| Formula | Space group | Case | lab value | Theory | Remark | Result |
|---|---|---|---|---|---|---|
| KGeI3 (potassium germanium iodide) | R3m | - | - | r2SCAN meta-GGA | - | highest Γ-point phonon frequency of the simulation cell 175.5 cm⁻¹ |
| ZrPtSi | Pnma | Cu(Pt), 1 in 8 | - | GGA-PBE | - | substitutional energy 1.6 eV |
| Mg4ZnO5 | I4/mmm | - | - | GGA-PBEsol | - | cell parameter a 2.988 Å; lattice parameter c 21.11 Å; calculated density 4.276 g/cm³; average nearest-neighbor distance ⟨dNN⟩ 2.101 Å; minimum distance between any two atoms 2.095 Å |
| CsKB6H6 | F-43m | - | - | revPBE | doubtful: it includes the strain energy of another functional's geometry | KB3H3–CsB3H3 mixing energy (Fm-3m endmembers as reference) 6.382 meV/atom |
| FeB-type hafnium monosilicide(010) | - | 5.7 Å film | - | GGA-PBE | - | surface formation energy 1.8 J/m² |
| B4 magnesium selenide | - | - | - | PET-MAD-S 1.6 (machine-learned potential) | - | cell volume per atom 26 Å³ per atom |
| Ca6SnGeO2 | Fm-3m | - | - | SevenNet-0 (machine-learned potential) | - | polycrystalline shear wave velocity 3.034 km s⁻¹; elastic-constant Debye temperature TD 358.1 K |
| gamma-titanium aluminide | - | W(Ti), 1 in 16 | - | optB88-vdW | - | electronic DOS in a window of about ±0.4 eV centered on the Fermi energy 0.803 states/eV per atom |
| WMo(010) | Imma | 6.7 Å film | - | GGA-PBE | - | work function φ 4.9 eV |
| C54 TiSi2 | Fddd | neutral Ti vacancy, 36-atom cell, Si-rich | - | GGA-PBEsol | - | E_form 2.1 eV |
| ScGaN2 | R-3m | neutral Ga(Sc), 28-atom cell | - | GGA-PBE | - | mean outward NN displacement Δr around the defect -0.047 Å; maximum displacement of a host atom from its unrelaxed position 0.060 Å |
| Ni2AlSb | Pmm2 | - | - | PET-OMat-S (machine-learned potential) | - | bulk modulus B 118 GPa |
| vacancy-ordered double perovskite cesium hexachlorostannate | Fm-3m | - | optical gap 4.53 eV (powder, diffuse reflectance) | HSE06@PBE | - | theoretical VBM–CBM gap 4.0 eV |
| GeSb2SeTe3 | - | neutral V(Se) in a sheet, 28-atom cell | - | DFT-LDA | doubtful | electron affinity χ 4.3 eV |
| Sb2Te2S | - | freestanding sheet | - | DFT-LDA | - | average nearest-neighbor distance ⟨dNN⟩ 2.735 Å; thickness d from the bottommost to the topmost atom 5.487 Å; cell parameter a 4.055 Å; b lattice parameter 10.42 Å; average distance from Te to its 3 nearest neighbors 2.997 Å; average distance from S to its 3 nearest neighbors 2.641 Å |
| NbSbF(11-20) | R3m | 6.1 Å film | - | GGA-PBEsol | - | work function φ 4.6 eV |
| TaSnS4 | P2/m | sheet, 3 layers | - | optB88-vdW | - | work function φ 5.9 eV |
| cubic cobalt monogermanide | - | In(Ge), 1 in 16 | - | AM05 | doubtful: it includes the strain energy of another functional's geometry | substitutional energy 1.2 eV |
| Sn2S2TeSe | P3m1 | neutral Se vacancy (site 2 of 2), 36-atom cell | - | PBE+D3(BJ) | - | mean outward NN displacement Δr around the defect 0.069 Å; maximum displacement of a host atom from its unrelaxed position 0.564 Å |
| PdNi2 | P-3m1 | - | - | r2SCAN meta-GGA | - | magnetic moment 0.6 μB/atom |
| LuAsO4 | I41/amd | neutral Lu vacancy, 48-atom cell, from the pure elements | - | GGA-PBEsol | - | E_form 16.0 eV |
| CrOCl | Pmmn | - | band gap 3.2 eV | r2SCAN meta-GGA | - | theoretical max. energy gap near EF 1.445 eV; theoretical electronic gap between occupied and empty levels 1.445 eV |
| HfZr3 | P-6m2 | - | - | SevenNet-0 (machine-learned potential) | - | ΔHf 0.0 eV atom⁻¹ |
| SnGe(0001) | R-3m | 14.1 Å film, hydrogen-capped | - | DFT-LDA | - | work function φ 4.6 eV |